{"compound": "BeMgCdSSe2", "space_group": "Pmn21", "system": "2 + 2 superlattice", "method": "hybrid DFT (HSE06)", "density [g/cm³]": 4.125, "mean distance to the nearest neighbour [Å]": 2.386, "lattice constant a [Å]": 3.955, "lattice constant b [Å]": 7.794, "lattice constant c [Å]": 17.54, "mean distance from Mg to its 4 nearest neighbours [Å]": 2.516}
{"compound": "KInSb", "space_group": "C2/m, #12", "method": "hybrid DFT (HSE06)", "lattice constant a [Å]": 11.67, "lattice constant b [Å]": 4.655, "lattice constant c [Å]": 8.232, "density [g/cm³]": 4.163, "mean distance to the nearest neighbour [Å]": 3.093, "β of the conventional cell [°]": 100.3}
{"compound": "rock-salt lead monosulfide", "experimental value": "volume = 26.06 Å³/atom (250 K, diffraction)", "method": "optB86b-vdW", "volume [Å³ per atom]": 26.3}
{"compound": "MoWFe2Pt4", "space_group": "P4/mmm, #123", "system": "1 + 1 superlattice", "method": "HISS", "computed band gap [eV]": 0.00}
{"compound": "PbFCl-type lanthanum sulfofluoride", "experimental value": "volume = 18.96 Å³/atom (diffraction)", "method": "DFT (r2SCAN)", "volume [Å³ per atom]": 19.0}
{"compound": "Ta2Pd", "space_group": "P4/nmm, #129", "method": "DFT (PBEsol)", "energy of formation [eV per atom]": -0.26}
{"compound": "InAl2GaAs2Sb2", "space_group": "P1, #1", "method": "hybrid DFT (HSE06)", "volume [Å³ per atom]": 27.1}
{"compound": "Ba4Pt2CuAu", "space_group": "R3m", "system": "2 + 2 superlattice", "method": "PET-OMat-S (machine-learned potential)", "energy of formation [eV per atom]": -0.53}
{"compound": "NiAuCuIn", "space_group": "P4_2/mmc, #131", "method": "DFT (PBEsol)", "computed band gap [eV]": 0.00}
{"compound": "Ta5V5Cu2", "space_group": "Pmmm, #47", "system": "1 + 1 superlattice", "method": "DFT (LDA)", "density of states within about 0.4 eV of the Fermi level [states/eV per atom]": 1.232}
{"compound": "SrAgAu4", "space_group": "P-6m2, #187", "method": "DFT (PBEsol)", "density of states within about 0.4 eV of the Fermi level [states/eV per atom]": 0.361}
{"compound": "LaScAl2O6", "space_group": "P4/mmm, #123", "system": "2 + 2 superlattice", "method": "DFT (r2SCAN)", "computed band gap [eV]": 2.10}
{"compound": "wurtzite-derived Mg2PN3", "method": "SevenNet-0 (machine-learned potential)", "energy of formation [eV per atom]": -0.99}
{"compound": "LaZrCo2Si2", "space_group": "P-3m1, #164", "method": "DFT (r2SCAN)", "volume [Å³ per atom]": 17.7}
{"compound": "K6OSeS", "space_group": "P3m1, #156", "system": "1 + 1 superlattice", "method": "mBJ", "mean electron mass [electron masses]": 0.45}
{"compound": "manganese disulphide (MnS2)", "space_group": "P-3m1, #164", "experimental value": "MnS2 (pyrite, Pa-3): ordered moment = 5 μB (for Mn)", "method": "mBEEF", "largest spin moment on one atom [μB]": 3.185}
{"compound": "Rb2Zn2AsP", "space_group": "P-6m2, #187", "system": "1 + 1 superlattice", "method": "PET-MAD-S 1.6+D3(BJ) (machine-learned potential)", "bulk modulus [GPa]": 39}
{"compound": "HgZnS2", "space_group": "Cm", "method": "Stillinger-Weber (force field)", "shear modulus (Hill average) [GPa]": 23.65, "Young's modulus (Hill average) [GPa]": 64.27, "Poisson's ratio (Hill average)": 0.359, "longitudinal speed of sound in a polycrystal [km/s]": 4.181, "transverse speed of sound in a polycrystal [km/s]": 1.963, "elastic Debye temperature [K]": 233.6}
{"compound": "Ag2SnAsSe2S2", "space_group": "P1, #1", "system": "2 + 2 superlattice", "method": "MS1", "remark": "doubtful: the cells may differ in a second way, such as a distortion that only some of them made, so their differences needn't come from the stated change", "density of states within about 0.4 eV of the Fermi level [states/eV per atom]": 0.335}
{"compound": "AgAuSnO2", "space_group": "C2/c", "method": "WC", "mean electron mass [electron masses]": 0.45}
{"compound": "CrCu3", "space_group": "Pm-3m", "method": "RPA@r²SCAN", "remark": "not the ground state; doubtful: it includes the strain energy of another functional's geometry", "energy of formation [eV per atom]": 0.42}
{"compound": "NaSrSb", "space_group": "F-43m, #216", "method": "PET-MAD-S 1.6 (machine-learned potential)", "energy of formation [eV per atom]": -0.99}
{"compound": "PtSeS", "space_group": "P3m1", "method": "HSE06+D3(BJ)", "computed band gap [eV]": 0.47}
{"compound": "YSiGe", "space_group": "I-4m2, #119", "system": "1 + 1 superlattice", "method": "r²SCAN+SOC", "energy of formation [eV per atom]": -0.57}